Experimentally, AlO(OH) (Pnma) has a volume of 7.38 Å³/atom (diffraction). Calculations on AlO(OH) (space group R3m) with r2SCAN meta-GGA yield a volume of 7.9 Å3/atom.
Calculations on GdRuZnB6 (space group Pbam) (temperature: 300) with r2SCAN meta-GGA yield a Γ_4ph/Γ_total of heat-carrying phonons at 300 K (r2SCAN, BTE) of 15.3 %, a phonon MFP at 50% of cumulative κL at 300 K from the Boltzmann transport equation with r2SCAN of 20.0 nm and a κL(isotopically pure)/κL(natural) − 1 (r2SCAN, 300 K) of 15.3 %.
Calculations on CsAuI2 (cesium gold iodide) (space group P6_3/mmc) with HSE06+D3 yield a calculated bandgap energy of 2.41 eV.
Calculations on GaVO4 (gallium vanadium oxide) (space group R-3) with r²SCAN+rVV10 yield a formation energy of -2.26 eV atom⁻¹.
With r2SCAN meta-GGA, we obtain for CsBaP (cesium barium phosphide) (space group Pnma) a magnetic moment per atom of 0.00 μB/atom.
Calculations on Rb2AuAl5Sb6 (rubidium gold aluminum antimonide) (space group P-4m2) with r2SCAN meta-GGA yield a density ρ of 4.56 g/cc, an energy relative to competing phases of 126 meV per atom, an E_coh of 3.00 eV atom⁻¹ and a DOS at the Fermi level of 0.15 per eV per atom.
Calculations on Rb2TiAs2 (rubidium titanium arsenide) (space group Ibam) with r²SCAN+rVV10 yield a magnetic moment per atom of 0.00 μB/atom.
With r2SCAN meta-GGA, we obtain for a (211)-oriented surface of Ba4Re6O19 (barium rhenium oxide) (space group I23) a surface energy γ of 1.01 J/m^2.
Calculations on Ti3Po2O10 (space group C2/c) with r2SCAN meta-GGA yield a modulus of rigidity (G) of 75 GPa and a Young's modulus E of 190 GPa.
With r2SCAN meta-GGA, we obtain for a (001)-oriented surface of Mg2NiBeGe2 (magnesium nickel beryllium germanide) (space group P-4m2) (no spin) an electron work function of 3.79 eV.
With r²SCAN+DMFT at 600 K with a fixed double counting, paramagnetic, with an assumed rate for phonons, we obtain for CaMnSn intermetallic (space group P4/nmm) (double counting: fixed, bands: r2scan, kelvin: 600) a DMFT-calculated specific electrical resistance at 600 K of 972 μΩ·cm and a S(600 K) from paramagnetic DMFT of 14 μV/K.
With r2SCAN meta-GGA, we obtain for Tm15H4O15F11 (space group P3m1) a modulus of rigidity (G) of 66 GPa and a Young's modulus E of 171 GPa.
With Boltzmann equation in PET-MAD, on a structure that the potential relaxed and DFT didn't, we obtain for Be3GePN5 (space group Cm) (temperature: 300) a wave-like tunneling fraction of κL at 300 K from the Boltzmann transport equation with a machine learning potential of 0.22 %, a Γ_4ph/Γ_total of heat-carrying modes (300 K, BTE, ML potential) of 2.5 %, a thermal-conductivity-weighted median phonon mean free path at 300 K from the BTE with a machine-learning interatomic potential of 88.2 nm, a lattice thermal conductivity κa at 300 K (Boltzmann transport, ML potential) of 37.77 W m-1 K-1, a κL along b at 300 K (BTE, MLIP) of 111.33 W m-1 K-1 and a κL along c at 300 K (MLIP-BTE) of 41.44 W m-1 K-1.
Calculations on Mg6As3P (space group P-3m1) (temperature: 900, bands: hse06, carriers: electrons, doping: 19) with AMSET without the carriers' screening of phonons (r²SCAN's bands fitted to HSE06's, with spin-orbit coupling) yield an n-type carrier mobility at 900 K computed with AMSET of 22 cm2/V·s, an electron mobility μe at 900 K along the second-highest-mobility axis (AMSET) of 21 cm2/V·s, a polar optical phonon (POP) fraction of intrinsic electron scattering at 900 K of 94 %, a 1/τ_POP (electrons, pure crystal, 900 K) of 230.7 per ps, a μe (n = 10¹⁹ cm⁻³, 900 K, AMSET) of 21 cm2/V·s and an n-type electrical conductivity from AMSET at a carrier density of 10¹⁹ cm⁻³ and T = 900 K of 34 S/cm.
With G0W0@r²SCAN (with r²SCAN's spin-orbit coupling added), we obtain for PbHf3O8 (lead hafnium oxide) (space group P2) a calculated direct bandgap Eg,dir (G0W0 with SOC) of 4.45 eV and a calculated minimum direct gap minus fundamental gap from G0W0 with spin-orbit coupling of 0.04 eV.
Experimentally, Bi4Au2O9 (Pbca) has a volume of 15.05 Å³/atom (diffraction). Calculations on Bi4Au2O9 (space group P-421c) with HSE06 hybrid DFT yield a volume of 15.7 Å3/atom.
Calculations on Na4PoO5 (space group P-1) with r2SCAN meta-GGA yield a formation energy of -1.50 eV atom⁻¹.
Calculations on KNaLi2Mg2Si2S8 (space group P-4) with r²SCAN+rVV10 yield a magnetic moment per atom of 0.00 μB/atom.
Calculations on a (100)-oriented surface of TaOsAs (tantalum osmium arsenide) (space group Pnma) with r²SCAN+rVV10 yield a surface energy γ of 1.61 J/m^2.
Calculations on Y3N2 (yttrium nitride) (space group R-3m) with r²SCAN+D4, from the optical spectrum yield an intraband plasma energy ħω_p of 2.74 eV.
Experiment gives GeSe (Pnma) a formation enthalpy of -50.3 kJ/mol (298.15 K, fluorine combustion calorimetry). With r2SCAN meta-GGA, we obtain for alpha-GeSe (space group Pnma) a formation energy of -0.20 eV atom⁻¹.
With r2SCAN meta-GGA, we obtain for Mn4GaS5 (manganese gallium sulfide) (space group I4/m) a density ρ of 4.29 g/cc, an energy relative to competing phases of 120 meV per atom, an E_coh of 3.98 eV atom⁻¹ and a DOS at the Fermi level of 0.04 per eV per atom.
Experimentally, NaSH (II, R-3m) has a formation enthalpy of -56.5 kcal/mol. Calculations on NaSH (space group P4/nmm) with vdW-DF-cx yield a formation energy of -0.67 eV atom⁻¹.
Calculations on BaPdF6 (space group R-3m) with r2SCAN meta-GGA yield a formation energy of -2.61 eV atom⁻¹.
Calculations on Rb3As9P2 (space group Pbcn) with r²SCAN+rVV10 yield a lowest optical phonon frequency ω_opt(Γ) of 13 cm^-1 and a highest Γ-point phonon frequency including LO–TO splitting of 324 cm^-1.
With r²SCAN+D4, we obtain for RhAsSe (space group P2_13) a formation energy of -0.68 eV atom⁻¹.
Calculations on LaAlS3 (space group Pnma) with r2SCAN meta-GGA yield a calculated bandgap energy of 1.02 eV.
Calculations on NaLi2Sn intermetallic (space group Fm-3m) with r2SCAN meta-GGA yield a volume of 20.5 Å3/atom.
With r2SCAN meta-GGA, we obtain for Ta2W3Si10 (tantalum tungsten silicide) (space group Cccm) a modulus of rigidity (G) of 179 GPa and a Young's modulus E of 421 GPa.
With Boltzmann equation in the hybrid HSE06, we obtain for Mg4W3Mo3O16 (magnesium tungsten molybdenum oxide) (space group P3m1) (temperature: 300) an orientation-averaged phonon thermal conductivity at 300 K calculated with the HSE06 hybrid functional of 16.3 W m-1 K-1, a smallest eigenvalue of κ_lat (HSE06, phonon BTE, T = 300 K) of 8.20 W m-1 K-1, a κph anisotropy ratio (max/min, 300 K, HSE06-BTE) of 2.48, a mean frequency-normalised phonon linewidth at 300 K from HSE06 Boltzmann transport of 0.72 % and a coherence (tunnelling) conductivity normalised to total κL at 300 K (HSE06 + BTE) of 1.91 %.
With r2SCAN meta-GGA, we obtain for AuCd-type IrMo a magnetic moment per atom of 0.00 μB/atom.
With r2SCAN meta-GGA, we obtain for a (001)-oriented surface of RuBe3 intermetallic (space group I4/mmm) an electron work function of 3.96 eV.